DFT results

Compound, Symmetry, System, measured, Theory, Remark, Result
Cs₄PdNiAs₄, C2/m, -, -, DFT-PBEsol, doubtful, harmonic average of the effective mass of holes over crystal directions 1.510 m₀
Sr₂HfTiO₆, C2/m, on the lattice of Sr2HfSnO6, -, DFT (r2SCAN), doubtful, harmonic average of the effective mass of holes over crystal directions 1.708 m₀
NaNbS2, P63/mmc, "-2.25% biaxial strain in the (0001) plane, other dimensions held", -, DFT-PBE, -, average nearest-neighbor distance 2.556 Å; minimum first-shell coordination distance d_min of Na 2.762 Å; maximum first-shell bond length around sodium 2.762 Å
InTe, Fm-3m, at 4 GPa, -, LAK, -, density of states within about 0.2 eV of the Fermi energy 0.458 states/eV per atom
Fe2PtPd3Ni2, Pmm2, -, -, EAM (force field), -, isotropic shear modulus μ (Hill approximation) 54.56 GPa; VRH-averaged elastic modulus E 147.5 GPa
La₂RuBiO₆, Fm3̄m, -, -, DFT (LDA), doubtful, spin polarisation of the electronic states near the Fermi level -30.87 %
SrV₂As₂, P3̄m1, -, -, LAK, -, calculated energy gap 0.00 eV
AlBN2, P3m1, -, -, DFT-PBEsol, -, harmonic average of the effective mass of holes over crystal directions 0.873 m₀
Co2IrSi6, I4/mmm, on the lattice of Co2NiSi6, -, DFT-PBE, -, average nearest-neighbor distance 2.294 Å; mean Ir-site bond distance (CN = 8) 2.421 Å
Mo₂WN₃, Cmc2₁, -, -, MACE-MPA-0 (machine-learned potential), -, compression modulus 431 GPa
TiMoN, C2, -, -, DFT-PBEsol, -, density of states within about 0.4 eV of the Fermi energy 0.623 states/eV per atom; relative energy E_rel (reference: I4̄m2 ordering) -15.37 meV atom⁻¹
Ag₅CuSn₂, Pm, +3.38% shear strain between [001] and [010], -, DFT-PBEsol, -, calculated energy gap 0.00 eV
CaMgFeH6, F-43m, "+1.5% biaxial strain in the (110) plane, other dimensions held", -, HSEsol, -, calculated energy gap 3.87 eV
CdSe5, Pmn21, -, -, PBE+D3(BJ), -, formation energy 0.06 eV/atom
Sn₃Ge₃N₈, R3, -, -, DFT-PBEsol, doubtful, harmonic average of the effective mass of holes over crystal directions 1.699 m₀
HfZrGe₂O₈, I4̄, -0.5% uniaxial strain along [110], -, DFT-PBE, doubtful, conduction-band effective mass 0.81 m₀
In₂AlP₂As, P3m1, -, -, PET-MAD-S 1.6 (machine-learned potential), -, wavenumber of the lowest-lying optical phonon at the Brillouin zone centre (negative if imaginary) 45.11 cm-1
NbRuCoAl, P4mm, -, -, SevenNet-0 (machine-learned potential), doubtful: it relaxed to a cell whose proportions differ from the given one's by over 8%, wavenumber of the lowest-lying optical phonon at the Brillouin zone centre (negative if imaginary) 88.49 cm-1
InGaO3, C2/m, at 8 GPa, "InGaO3 (β-Ga2O3 type, C2/m) at ambient pressure: band gap 3.3 eV (approximate)", HSE06@PBE, -, "calculated direct gap Eg,dir 3.361 eV"
alpha-GeTe, -, -, GeTe (Fm-3m): volume 27.27 Å³/atom (diffraction), rev-vdW-DF2, -, average volume per atom 27.6 Å^3/atom
Pb₂ZrSnO₆, Fm3̄m, -, -, DFT-PBE, -, conduction-band effective mass 0.29 m₀
scheelite-type NaO₄I, -, -3% biaxial strain in the (001) plane, unstrained NaO4I (I41/a): volume 14.18 Å³/atom (diffraction), PET-OMAD-S+D3(BJ) (machine-learned potential), -, average volume per atom 13.3 Å^3/atom
SmNdFe17, R3m, -, -, DFT-PBE, -, average volume per atom 13.8 Å^3/atom
FeSb, Cmcm, +1% biaxial strain in the (001) plane, -, DFT-PBEsol, -, maximum first-shell bond length around iron 2.614 Å; perpendicular strain ε⊥ along the (001) normal -0.693 %
cubic Na₃SbS₄, -, -, -, MACE-MPA-0 (machine-learned potential), -, formation energy -0.78 eV/atom
MgGa2GeN4, Pmm2, -, -, PBEsol+D3, -, average volume per atom 11.7 Å^3/atom
Ba₂LaSbO₆, R3̄, -, -, DFT-PBEsol, doubtful: it includes the strain energy of another functional's geometry, formation energy -2.74 eV/atom
CaAl₂TiO₆, P4/mmm, -, -, MACE-MPA-0 (machine-learned potential), -, compression modulus 187 GPa
A-type Sc₂O₃, -, -, Sc2O3 (Ia-3): volume 11.96 Å³/atom (diffraction), DFT-PBE, -, average volume per atom 11.3 Å^3/atom
2H-BaCoO3, P63/mmc, -, "a = 5.645, c = 4.752 Å (powder), density 6.1 g/cm³ (BaNiO3 type)", DFT-PBEsol, -, length of lattice vector a 5.615 Å; lattice parameter c 4.720 Å; ρ_calc 6.295 g/cm³; average nearest-neighbor distance 2.061 Å; minimum first-shell coordination distance d_min of Ba 2.812 Å; maximum first-shell bond length around barium 2.960 Å
Mg₂SSe, P3m1, at 1 GPa, -, DFT-PBE, without LO-TO splitting, highest optical phonon frequency at Γ 332 cm-1
Al₄As₃Sb, Pmm2, -, -, GFN1-xTB (tight binding), without LO-TO splitting, highest optical phonon frequency at Γ 358 cm-1